Computed values

Within PET-OMat-S (machine-learned potential), orthorhombic Fe₂Pd [Immm] (remark: doubtful: it relaxed to a cell whose proportions differ from the given one's by over 8%) is found to have a shear modulus (Hill average) of 39.84 GPa, a Young's modulus (Hill average) of 111.0 GPa, a Poisson's ratio (Hill average) of 0.393, a longitudinal speed of sound in a polycrystal of 5.003 km/s, a transverse speed of sound in a polycrystal of 2.098 km/s and an elastic Debye temperature of 297.9 K.
Ti5C2N3 [R-3m] (-3% biaxial strain in the (0001) plane) was studied in GGA-PBE, where its density of states within about 0.2 eV of the Fermi level equals 0.312 states/eV per atom.
Within r²SCAN, cubic ZrBaO₃ [Pm-3m] (relaxed from P4mm) is found to have a volume of 14.9 Å³/atom. Experimentally, it has a volume of 14.73 Å³/atom (diffraction).
Sn2ZrTiO6 [Pmm2] (-3% uniaxial strain along [010]) was studied in r²SCAN, where its longest distance from O to its first shell of neighbours equals 2.088 Å and its mean transverse strain equals 1.545 %.
Within PBE+D3(BJ), trigonal MoWS₃Se [P3m1] (-4.5% equibiaxial strain in (0001)) is found to have a lowest optical phonon at the zone centre (negative if imaginary) of 35.95 cm⁻¹, a mean electronic relative permittivity of 12.91 and a long-wavelength refractive index (mean over directions) of 3.592.
orthorhombic Zr₂CaBaO₆ [Amm2] was studied in BLYP, where its volume equals 15.3 Å³/atom.
Within GGA-PBE, K3GaSe3 [P21/c] (-4.5% biaxial strain in the (010) plane) is found to have a hole mass (harmonic mean over directions) of 2.412 m_e, an energy relative to the unstrained cell of 14.47 meV/atom and a mean in-plane stress, positive in tension of -1.514 GPa.
trigonal K₂GeF₆ ([0001] axis strained uniaxially by +0.5%) was studied in GGA-PBEsol, where its lowest optical phonon at the zone centre (negative if imaginary) equals 78.00 cm⁻¹, its mean electronic relative permittivity equals 2.100, its long-wavelength refractive index (mean over directions) equals 1.449 and its birefringence (extraordinary less ordinary index) equals -0.014. Experiment gives unstrained K2GeF6 (P-3m1) a refractive index of 1.383 (at 589 nm, middle principal value).
gray antimony (Sb) was studied in LDA (VWN) (remark: doubtful: the k-mesh, or the interpolation on it, may be too coarse), where its density of states within about 0.2 eV of the Fermi level equals 0.068 states/eV per atom.
A sheet of SnBiGaTe4 (on the lattice of SnBiSbTe4) was studied in GGA-PBE (remark: doubtful), where its work function equals 4.83 eV.
Within revPBE, trigonal InAgPCl [P3m1] (+3% equibiaxial strain in (10-10)) is found to have an energy relative to the unstrained cell of 10.40 meV/atom and a mean in-plane stress, positive in tension of 1.821 GPa.
rhombohedral Zr₂Hf₃Si₄N [R3m] was studied in SevenNet-l3i5 (machine-learned potential) (remark: doubtful: it relaxed to a cell whose proportions differ from the given one's by over 8%), where its volume equals 17.5 Å³/atom.
Within optB88-vdW, cubic Co₃Fe [Pm-3m] (remark: doubtful) is found to have a mean Fermi velocity of 3.000 10⁵ m/s.
Within PBE+D3(BJ), monoclinic ScAuI₄ [C2/m] is found to have a hole mass (harmonic mean over directions) of 0.590 m_e.
Within PET-MAD-S 1.6 (machine-learned potential), trigonal Ga₃In₂BSb₆ [P3m1] is found to have a bulk modulus of 49 GPa.
tetragonal SnSiS₄ [I-4] was studied in GGA-PBEsol, where its computed smallest direct gap equals 2.218 eV.